Simulation summary

r2SCAN+D3(BJ) gives trigonal Ta2Re2S7Se (P3m1) a ΔE_f of -0.83 eV/atom. HSE gives triclinic Hg2Zn3CdSe6 (mercury zinc cadmium selenide) (P1) a maximum zone-centre vibrational frequency of the computational cell of 212.2 cm^-1 and an energy relative to the composition-weighted average of HgZn2Se3 and HgCd2Se3 in their Cc forms of 4.901 meV per atom. GGA-PBEsol gives rhombohedral Ba2AuAs (barium gold arsenide) (R3m) (remark: without LO-TO splitting) a top zone-centre optical mode of 136 cm^-1. PET-OMat-S (machine-learned potential) gives monoclinic Ta-Cr-Co-Pt compound TaCrCoPt (P2/m) a cell volume per atom of 13.9 Å³/atom. mBEEF predicts that tetragonal CsK4CuO2Se (P4/mmm) (under uniaxial strain of +1.5% in the [001] direction) has an elastic strain energy of 1.090 meV per atom and an axial stress under uniaxial loading (tensile positive) of 0.698 GPa. HSE predicts that monoclinic CoIrSb2Te2 (P21) has an average nearest-neighbor distance around Ir (CN = 6) of 2.648 Å and an average nearest-neighbor distance around Co (CN = 6) of 2.584 Å. GGA-PBEsol predicts that tetragonal Ca2SrTi2O7 (calcium strontium titanium oxide) (I4/mmm) has a cell volume per atom of 12.1 Å³/atom. HSE gives orthorhombic Pd4Ge (palladium germanide) (Cmmm) an elastic Debye temperature θ_D of 296.9 K. GGA-PBEsol gives LiSr2AgO4 (P4/mmm) (-1.5% uniaxial strain along [001]) a lowest zone-center optical phonon frequency (negative if imaginary) of 106.3 cm^-1. PBEsol+D3 gives orthorhombic Mg2ZnSTe2 (Imm2) a ΔE_f of -0.79 eV/atom. r²SCAN predicts that triclinic ZnHgIn2F10 (zinc mercury indium fluoride) (P-1) has a ΔE_f of -2.44 eV/atom. HSE predicts that tetragonal YCo2P2 (yttrium cobalt phosphide) (I4/mmm) (-0.8% biaxial strain parallel to (100)) (remark: without LO-TO splitting) has a top zone-centre optical mode of 422 cm^-1. MACE-MPA-0 (machine-learned potential) gives tetragonal Rh-Pt-Sn compound RhPt2Sn (P4/mmm) a lowest zone-center optical phonon frequency (negative if imaginary) of 83.12 cm^-1. HSE predicts that Ba4O3 (P-43m) (+3.6% biaxial strain in the (111) plane) (remark: doubtful: two programs disagree under PBEsol) has a smallest first-neighbour distance of barium of 2.526 Å. r2SCAN+D3(BJ)-ATM gives cubic CsKRbIrH6 (F-43m) a static k value of 8.2. GGA-PBEsol predicts that L12 TiPd3 (+1.5% biaxial strain parallel to (111)) has a lowest zone-center optical phonon frequency (negative if imaginary) of 129.7 cm^-1. When MoNi4 (I4/m) is measured, the volume is 11.66 Å³/atom (diffraction). HSE predicts that MoNi4 (R-3m) (remark: doubtful: the cell isn't fully relaxed) has a cell volume per atom of 12.2 Å³/atom. PET-OMat-S (machine-learned potential) gives Ta3Cr2 (R-3m) a lowest zone-center optical phonon frequency (negative if imaginary) of 131.8 cm^-1. DFT-LDA gives monoclinic Ag-Rh-Cu compound AgRhCu3 (P2/m) (remark: doubtful: it includes the strain energy of another functional's geometry) an energy relative to the composition-weighted average of Rh2Cu3 and Ag2Cu3 in their R-3m forms of 92.52 meV per atom. GGA-PBEsol predicts that LaZnN (P42/mmc) (on the lattice of LaNiN) has a density of states within about 0.2 eV of the Fermi energy of 0.725 states/eV per atom, a ħω_p (directional average) of 4.694 eV, an in-plane Drude plasma frequency of 5.136 eV, a c-axis Drude plasma frequency of 3.653 eV, a direction-averaged ρλ of 10.93 10⁻¹⁶ Ω m² and a ρ_0λ within the basal plane of 9.332 10⁻¹⁶ Ω m². OFR2 predicts that trigonal InGa5P6 (indium gallium phosphide) (P3m1) (remark: doubtful: it includes the strain energy of another functional's geometry) has a ΔE_f of -0.41 eV/atom. PET-OMat-S (machine-learned potential) gives orthorhombic Mn-Pb compound Mn5Pb (Cmmm) a ΔE_f of 0.31 eV/atom. GGA-PBEsol predicts that orthorhombic YGaAl3N5 (yttrium gallium aluminum nitride) (Imm2) has a direction-averaged hole mass m_h (harmonic mean) of 1.196 m_e. HSE gives cubic Sr3MgO (strontium magnesium oxide) (Pm-3m) a cell volume per atom of 30.0 Å³/atom.